Simulation summary

compound	symmetry	system	measured	functional	remark	result
Gd2IrAu3Ga4	P4mm	-	-	DFT (r2SCAN)	-	maximum atomic magnetic moment μ_max 7.16 μ_B; saturation magnetic polarisation J_s 0.00 T; abs(P(E_F)) 0.0 %; ferromagnetic stabilization energy relative to the lowest competing magnetic order -8 meV per magnetic atom
monoclinic DyLi3S3	Pm, #6	-	-	DFT (r2SCAN)	4f levels left out	calculated minimum vertical gap between the valence and conduction bands 2.50 eV
orthorhombic HfLuNO2	Pnma, #62	-	-	r2SCAN+rVV10	-	magnetic moment 0.00 μB/atom
brownmillerite Co2O5Sr2	Ima2, #46	-	-	r2SCAN+U	-	ρ 5.24 g cm⁻³
Pd3Se5Cl	P31m	-	-	r2SCAN+rVV10	-	volume per atom 20.2 Å^3/atom
BaAuSn	P-6m2	-	-	DFT (r2SCAN)	-	heat of formation -0.78 eV per atom
orthorhombic As2Cs2Mg	Cmcm, #63	-	-	HSEsol	-	heat of formation -0.49 eV per atom
CClF3	Cmc21	-	-	hybrid DFT (HSE06)	-	heat of formation -1.54 eV per atom
trigonal AgF6V	P312, #149	-	-	r2SCAN+U	-	ρ 3.98 g cm⁻³; E_compound − E_competing phases -48 meV atom⁻¹
TlCrO2	R-3m	-	-	DFT (r2SCAN)	-	ρ 9.10 g cm⁻³; E_compound − E_competing phases 109 meV atom⁻¹; cohesion energy 4.47 eV per atom; N(E_F) 0.32 per eV per atom
orthorhombic Hf2LuO6Rb	Ima2, #46	-	-	r2SCAN+rVV10	-	heat of formation -3.52 eV per atom
rhombohedral Br2Eu3GeS4	R3, #146	-	-	r2SCAN+rVV10	-	maximum atomic magnetic moment μ_max 6.84 μ_B; saturation magnetic polarisation J_s 0.86 T; ferromagnetic stabilization energy relative to the lowest competing magnetic order 3 meV per magnetic atom
trigonal CdF6Mg2	P-31m, #162	-	-	DFT (r2SCAN)	-	heat of formation -3.36 eV per atom
rhombohedral Mn3Ni6S4Se4	R3m, #160	no spin	-	DFT (PBE)	-	ρ 6.09 g cm⁻³; cohesion energy 4.07 eV per atom; N(E_F) 0.68 per eV per atom
triclinic lithium sodium carbonate	P1, #1	-	-	hybrid DFT (HSE06)	-	calculated bandgap energy 6.65 eV
La4BiO4I	C2/m	-	-	r2SCAN+rVV10	-	ρ 6.95 g cm⁻³; E_compound − E_competing phases 27 meV atom⁻¹; cohesion energy 6.34 eV per atom
BaSF	C2/m	-	volume = 22.68 Å³/atom (293 K, diffraction)	DFT (r2SCAN)	-	volume per atom 22.8 Å^3/atom
monoclinic CCl6NSb	Cm, #8	-	-	r2SCAN+D4	-	calculated bandgap energy 2.46 eV
hexagonal CaHgSn	P6_3/mmc, #194	-	-	DFT (r2SCAN)	-	magnetic moment 0.00 μB/atom
tetragonal ReSi3W4	I4/mcm, #140	-	-	DFT (r2SCAN)	-	ρ 14.78 g cm⁻³; E_compound − E_competing phases 78 meV atom⁻¹; cohesion energy 6.82 eV per atom; N(E_F) 0.64 per eV per atom
tetragonal Au6GdSi2	I4/mmm, #139	-	-	DFT (PBE)	-	bulk modulus B_0 118 GPa
Gd2Pt17	P-6m2	-	-	DFT (PBE)	-	maximum atomic magnetic moment μ_max 6.92 μ_B; saturation magnetic polarisation J_s 0.47 T; abs(P(E_F)) 0.0 %; ferromagnetic stabilization energy relative to the lowest competing magnetic order 0.0 meV per magnetic atom
monoclinic Ba2Br2O2Zn	C2/m, #12	-	-	DFT (r2SCAN)	-	G-modulus 18 GPa; Young's modulus of elasticity 46 GPa
cubic perovskite barium cobaltite	-	-	-	DFT (r2SCAN)	-	magnetic moment 0.67 μB/atom
orthorhombic BHO	Pca2_1, #29	-	-	hybrid DFT (HSE06)	-	calculated minimum vertical gap between the valence and conduction bands 8.65 eV
monoclinic AsCu2Eu2Si	Pc, #7	-	-	DFT (r2SCAN)	-	heat of formation -0.71 eV per atom
monoclinic BeMoN4Zn2	Pc, #7	-	-	the RPA on the volume (on PBEsol's orbitals)	-	RPA equilibrium volume 11.09 Å^3/atom
Ni2Mn3F10	C2/m	transition: Curie	-	r2SCAN+U fit to orders, mean field	-	T_C^MFA (total-energy mapping) 108 K
HgS	P3221	-	formation enthalpy = -13.9 kcal/mol (cinnabar, red form)	DFT (PBE)	-	heat of formation -0.16 eV per atom
orthorhombic EuIrPt	Imma, #74	-	-	DFT (r2SCAN)	-	heat of formation -0.81 eV per atom
trigonal AgF6NaTi	P-31c, #163	compare: mixture	-	RPBE	-	RPBE equilibrium volume 16.77 Å^3/atom; RPBE enthalpy of formation ΔH_f at 0 K -2.714 eV per atom
orthorhombic BO3Sb	Pna2_1, #33	compare: mixture	-	LDA against the same mixture	-	E(compound) − E(competing-phase mixture) in DFT-LDA 70 meV atom⁻¹